DFT results

With DFT-HSE06, we obtain for Ruddlesden-Popper Ba2PbO4 [I4/mmm] a calculated Eg^dir of 3.17 eV.
Calculations on the cesium dysprosium cadmium telluride CsDyCdTe3 [Cmcm] with DFT-HSE06 (remark: 4f levels left out) yield a calculated Eg^dir of 2.26 eV and a calculated band gap in the presence of spin-orbit coupling of 1.94 eV.
Calculations on TlSe-type indium monotelluride with DFT-HSE06 yield a calculated Eg^dir of 0.20 eV and a calculated band gap in the presence of spin-orbit coupling of 0.15 eV. Experimentally, it has a band gap of 0.4 eV (tetragonal TlSe-type, 77 K, scanning tunnelling spectroscopy) and a band gap of 0.22 eV (polycrystal, optical absorption).
With DFT-HSE06, we obtain for Ga3Re(NO2)4(NO3)16 [P1] a calculated Eg^dir of 1.62 eV.
Calculations on SrCu2GeS4 [I-42m] with DFT-HSE06 yield a calculated Eg^dir of 2.10 eV, a calculated band gap in the presence of spin-orbit coupling of 2.10 eV, a crystal density of 4.17 g/cc and a ΔE vs. competing phases of 36 meV per atom. In the lab, SrCu2GeS4 (trigonal) shows a band gap of 2.8 eV and a density of 4 g/cm³ (experimental density).
Calculations on ordered Hg0.2Cd0.8S [I-4] with DFT-HSE06 yield a calculated Eg^dir of 1.73 eV, a calculated band gap in the presence of spin-orbit coupling of 1.71 eV, a crystal density of 5.27 g/cc and a ΔE vs. competing phases of 3 meV per atom. Experiment gives Hg0.2Cd0.8S (phase not stated) a density of 5.492 g/cm³ (orthorhombic, calculated from X-ray cell).
With DFT-HSE06, we obtain for cesium lead iodide dibromide [Pnma] a calculated Eg^dir of 3.49 eV.
With r2SCAN+rVV10, we obtain for ZnAu2SnTe3S [Cc] a calculated Eg^dir of 0.69 eV and a calculated band gap in the presence of spin-orbit coupling of 0.50 eV.